| Formula | Symmetry | Method | Remark | d ln M/d ln V | Bulk modulus [GPa] | experiment |
|---|---|---|---|---|---|---|
| Co3GaAl2 | P4/mmm | DFT (r2SCAN) | - | 4.46 | 174 | - |
| Cu3Mn3S8 | R-3m | DFT (r2SCAN) | - | 1.50 | 85.1 | - |
| Zr3Ti3NiSb2 | P-62m | DFT (r2SCAN) | - | 5.61 | 117 | - |
| LaFe3Al2 | P6/mmm | DFT (r2SCAN) | - | 0.85 | 93.1 | - |
| W2Co3Ir3 | Pm | DFT (r2SCAN) | - | 2.65 | 294 | - |
| Pt2NiSn | P4/mmm | DFT (r2SCAN) | - | 3.58 | 206 | - |
| CeZn3 | Pnma | DFT (r2SCAN) | - | 0.83 | 62.2 | - |
| BaLa2O2 | I4/mmm | r²SCAN+rVV10 | - | -0.31 | 28.4 | - |
| Zr2Fe3Ni | R-3m | DFT (r2SCAN) | - | 1.27 | 143 | - |
| Y2MnPt4Al3 | P-4m2 | DFT (r2SCAN) | - | 0.52 | 134 | - |
| MgMnPt4Ga2 | C2/m | DFT (r2SCAN) | - | 0.33 | 173 | - |
| Ti3NbSn2 | P-3m1 | DFT (r2SCAN) | - | 8.39 | 127 | - |
| TiCr6P4 | P-6m2 | DFT (r2SCAN) | - | 3.61 | 140 | - |
| YSc4Mg5 | P4/mmm | DFT (r2SCAN) | - | 0.33 | 49.7 | - |
| TbFe4Al8 | I4/mmm | DFT (r2SCAN) | 4f moments left out | 1.53 | 118 | - |
| Fe4Rh2Pd3 | P-3m1 | DFT (r2SCAN) | - | 0.30 | 189 | - |
| Co4ZnGa3 | R-3m | DFT (r2SCAN) | - | 7.73 | 160 | - |
| YCoSn | P-62m | DFT (r2SCAN) | - | 1.19 | 88.7 | - |
| Nb2Co2In | P4/mbm | DFT (r2SCAN) | - | 2.46 | 172 | - |
| BaLa5Zn6 | Cmmm | DFT (r2SCAN) | - | 12.2 | 43.0 | - |
| Y6PtTe2 | P-62m | r²SCAN+rVV10 | - | 1.17 | 66.1 | - |
| ZnMnGa4S8 | P-4 | DFT (r2SCAN) | - | 0.03 | 47.4 | - |
| MgTiAl2 | P4/mmm | DFT (r2SCAN) | - | 6.90 | 87.9 | - |
| ScMg4 | I4/mmm | DFT (r2SCAN) | - | 0.63 | 42.9 | - |
| SrRuO3 | R-3c | DFT (r2SCAN) | - | 0.06 | 190 | SrRuO3 (orthorhombic perovskite, Pnma): bulk modulus = 192 GPa (powder, 300 K, high-pressure XRD equation of state) |
| Zr5TaZn4 | P4/mmm | DFT (r2SCAN) | - | 5.51 | 116 | - |
| MnPt4Zn5 | Pmma | DFT (r2SCAN) | - | 0.70 | 161 | - |
| ZrCoNi | Imma | DFT (r2SCAN) | - | 2.51 | 164 | - |
| tetragonal La4Ni3O10 | - | r²SCAN+U | - | 0.68 | 177 | La4Ni3O10 (monoclinic trilayer Ruddlesden-Popper, P21/c): bulk modulus = 188 GPa (powder, 300 K, high-pressure synchrotron XRD) |
| ZrTi3Ge2 | I4mm | DFT (r2SCAN) | - | 1.44 | 128 | - |
| CoIr2 | P-3m1 | DFT (r2SCAN) | - | 1.29 | 310 | - |
| MnRuSe2 | P-4m2 | r²SCAN+rVV10 | - | 0.70 | 31.8 | - |